DFT-PBE gives Fe2MoB4 (Immm) (under biaxial strain of +2.25% in the (100) plane) a lattice parameter along the a axis of 2.938 Å, a lattice parameter b of 3.162 Å, a lattice constant c of 12.88 Å, a density of 6.965 g/cm³, an avg. NN distance r_NN of 1.960 Å and a minimum distance from Fe to its nearest neighbors of 2.113 Å. Experiment gives Fe2MoB4 (Immm) a = 2.987, b = 3.097, c = 12.75 Å (single crystal, 293 K, single-crystal X-ray diffraction, on the paper's own axes).